First-principles data

We ran MACE-MPA-0 (machine-learned potential) on ZrCu in P4/nmm, #129 and found that its volume per atom is 17.6 Å^3/atom.
We ran r2SCAN on ordered Ga0.5Al0.5Sb in P-4m2, #115 and found that its volume per atom is 29.2 Å^3/atom.
When rock-salt ScN in Fm-3m (+0.8% uniaxial strain along [110]) is calculated with PBEsol, the volume per atom is 11.2 Å^3/atom. In experiments on unstrained ScN (Fm-3m), the volume is 10.94 Å³/atom (diffraction).
When InBNSb in R3m is calculated with MACE-MPA-0 (machine-learned potential), the volume per atom is 18.1 Å^3/atom.
We ran BLYP+D3(BJ) on Na2LiSb in P63mc, #186 and found that its volume per atom is 22.4 Å^3/atom.
When HgTe in F-43m, #216 (under an applied pressure of 2 GPa) is calculated with LDA, the volume per atom is 32.0 Å^3/atom. Experimentally, HgTe (F-43m) at ambient pressure has a volume of 33.70 Å³/atom (diffraction).
When ThCr2Si2-type LaCo2Si2 is calculated with PBEsol, the volume per atom is 15.6 Å^3/atom. In the lab, it shows a volume of 16.27 Å³/atom (diffraction).
When ordered Sc0.5Al0.5N in C2/m, #12 is calculated with LDA, the volume per atom is 11.2 Å^3/atom.
When B1 PbS ((111) plane strained biaxially by +3%) is calculated with PBEsol, the volume per atom is 26.4 Å^3/atom. Measurements on unstrained PbS (Fm-3m) find a volume of 26.15 Å³/atom (diffraction).
We ran PET-OMAD-S (machine-learned potential) on ordered Mg0.25Zn0.75S in P-43m, #215 and found that its volume per atom is 20.0 Å^3/atom.
We ran PBEsol on zinc-blende InP in F-43m (at 3 GPa) and found that its volume per atom is 24.3 Å^3/atom. Experiment gives InP (F-43m) at ambient pressure a volume of 25.03 Å³/atom (diffraction).
When HfTiSi4 in F222 is calculated with r2SCAN, the volume per atom is 15.0 Å^3/atom.
When rutile-type RuO2 is calculated with GFN1-xTB (tight binding), the volume per atom is 10.5 Å^3/atom. In the lab, it shows a volume of 10.46 Å³/atom (diffraction).
When zinc-blende GaP in F-43m, #216 is calculated with GFN1-xTB (tight binding), the volume per atom is 22.5 Å^3/atom. When GaP (F-43m) is measured, the volume is 20.24 Å³/atom (diffraction).
We ran PBEsol on layered LiCoO2 in R-3m, #166 ((0001) plane strained biaxially by +2.4%) and found that its volume per atom is 8.1 Å^3/atom. When unstrained LiCoO2 (R-3m) is measured, the volume is 8.06 Å³/atom (diffraction).
When alpha-YC2 (-2% uniaxial strain parallel to [001]) is calculated with PBE, the volume per atom is 13.8 Å^3/atom. Experimentally, unstrained YC2 (I4/mmm) has a volume of 13.95 Å³/atom (diffraction).
When InGaAlN3 in P3m1, #156 ((0001) plane strained biaxially by -0.8%) is calculated with LAK, the volume per atom is 12.6 Å^3/atom.
We ran PBEsol on ScNi2In in Fm-3m, #225 and found that its volume per atom is 14.8 Å^3/atom.
We ran SevenNet-0 (machine-learned potential) on V2C in P-3m1, #164 and found that its volume per atom is 11.0 Å^3/atom. As measured, V2C (Pbcn) has a volume of 10.99 Å³/atom (diffraction).
When hcp Re is calculated with SevenNet-l3i5 (machine-learned potential), the volume per atom is 15.1 Å^3/atom. Experimentally, it has a volume of 14.71 Å³/atom (diffraction).
When β-MgPd3 in Pm-3m, #221 is calculated with PBEsol, the volume per atom is 14.9 Å^3/atom.
When YTlSe2 in R-3m is calculated with PBEsol, the volume per atom is 27.7 Å^3/atom.
We ran r2SCAN on LaGa2 in P6/mmm, #191 and found that its volume per atom is 23.9 Å^3/atom. Measurements on it find a volume of 23.72 Å³/atom (293 K, diffraction).
When RhGa3 in Pm-3m, #221 is calculated with PET-OMAD-S (machine-learned potential), the volume per atom is 14.6 Å^3/atom. Experimentally, RhGa3 (Cmc21) has a volume of 15.56 Å³/atom (diffraction).